First-principles data

Crystal	Space group	Case	Functional	Remark	Computed smallest direct gap [eV]	measured
monoclinic Sc5LaO9	Cm, no. 8	uniaxial strain ∥ [010]: -2.4%, transverse dimensions constant	CAM-B3LYP+SOC	-	8.116	-
orthorhombic Ta2O5	Pmmn, no. 59	uniaxial [010] strain of -3%	GW (G0W0@r2SCAN)	-	4.751	unstrained Ta2O5 (Amm2): band gap = 4.0 eV (powder, diffuse reflectance)
orthorhombic Zn6SeSTe4	I222, no. 23	under biaxial strain of -1.6% in the (010) plane	DFT (PBEsol)	-	0.364	-
trigonal Zr4HfSe10	P-3m1, no. 164	-	PBE0-1/3	-	2.937	-
zircon-type LuVO4	I41/amd	+2% uniaxial strain along [110], other dimensions held	WC	-	2.878	unstrained LuVO4 (I41/amd): band gap = 3.8 eV (single crystal)
tetragonal NbLaS4	I41/a, no. 88	-	r2SCAN0	-	3.062	-
tetragonal TaLaBa2O6	I4/m, no. 87	-	SCAN+rVV10	-	4.216	-
AuInS2	R-3m	-1% uniaxial strain along [0001]	ωB97X	-	6.643	-
monoclinic PbCl4	C2/c, no. 15	at p = 3 GPa	evGW@r2SCAN	-	3.751	-
In2Ga3N5	I-4m2	-	optB88-vdW	-	0.542	In2Ga3N5 (alloy, P63mc): band gap = 2.05 eV (film, optical transmission)
tetragonal GeS2	I-42d, no. 122	at p = 2 GPa	GW (G0W0@PBE)	-	3.780	-
rhombohedral SnPb3MgSe5	R3m, no. 160	-	r2SCAN+SOC	doubtful: the gap is so narrow that the bands may be crossed or inverted	0.162	-
cubic NO2	Im-3, no. 204	at p = 3 GPa	HSE06+D3	-	4.487	-
trigonal HgSnS2	P3m1, no. 156	-	HSE06 hybrid DFT	doubtful: it relaxed to a cell whose proportions differ from the given one's by over 8%	1.126	-
rhombohedral SnCaTe2	R-3m, no. 166	lattice parameters set to SrSnTe2 values	rSCAN	-	1.391	-
cubic PdK2H6	Fm-3m, no. 225	lattice parameters set to Rb2PdH6 values	HSE06 hybrid DFT	-	4.656	-
Ca6Se3O2	C2/m	+0.5% biaxial strain in the (001) plane	evGW@r2SCAN	-	2.085	-
monoclinic TaLaCa2O6	P21/c, no. 14	-	HSE06 hybrid DFT	-	5.691	-
monoclinic In2RbCsCl6	Cm, no. 8	-	TASK	-	4.415	-
monoclinic CdBaH2O2F2	Pm, no. 6	-	LC-ωPBE	-	10.53	-
wurtzite ZnSe	-	-	HISS	-	2.904	band gap = 2.83 eV (wurtzite)
Ga2SeTe2	Imm2	-	DFT (PBEsol)	-	0.988	Ga2SeTe2 (defect zincblende, vacancies without long-range order, F-43m): band gap = 1.27 eV (optical transmission and reflectance)
hexagonal Al2AuAgO4	P-6m2, no. 187	uniaxial [0001] strain of +3%	DFT (PBEsol)	-	1.839	-
rhombohedral AlGa2B2P5	R3m, no. 160	lattice parameters set to Ga2AlB2As5 values	r2SCAN0+SOC	-	2.259	-
WSSe	P-6m2	+3.6% shear strain between [1-100] and [0001]	GFN1-xTB (tight binding)	doubtful: it relaxed to a cell whose proportions differ from the given one's by over 8%	1.254	WSSe (alloy, P63/mmc): optical gap = 1.77 eV (1 layer, micro-photoluminescence peak)
trigonal AlGa3In2P6	P3m1, no. 156	-	MS1	-	1.282	-
SiGe	Pmm2	-	HSE06 hybrid DFT	-	1.212	-
orthorhombic Al4InSbAs4	Imm2, no. 44	under biaxial strain of +1% in the (001) plane	r2SCAN+D3(BJ)-ATM	-	1.333	-
BaAg2Cl8	I422	-	N12-SX	-	1.946	-
spinel CdAl2O4	Fd-3m	-	DSH	-	5.988	-
orthorhombic CdMgSe2	Pmn21, no. 31	-	HSE06 hybrid DFT	-	1.938	-
orthorhombic Ga4InP5	Imm2, no. 44	-	LC-ωPBE	-	6.609	-